Calculated properties

According to AM05, AgAlS2 (space group P3m1) (+1% uniaxial strain along [11-20]) has a mean atomic volume of 18 A^3/atom. Measurements on unstrained AgAlS2 (P3m1) find a volume of 18.14 Å³/atom (diffraction).

At the SevenNet-0 (machine-learned potential) level, CuO (space group R3m) (+0.8% biaxial strain in the (0001) plane) shows a mean atomic volume of 12 A^3/atom. In experiments on unstrained CuO (C2/c), the volume is 10.11 Å³/atom (diffraction).

At the GGA-PBEsol level, BaAl4O7 (space group C2/c) (+1.2% uniaxial strain along [001]) shows a mean atomic volume of 14 A^3/atom.

According to PET-MAD-S 1.6+D3(BJ) (machine-learned potential), InGa5P2Sb4 (space group P3m1) (-0.75% biaxial strain in the (0001) plane) has a mean atomic volume of 26 A^3/atom.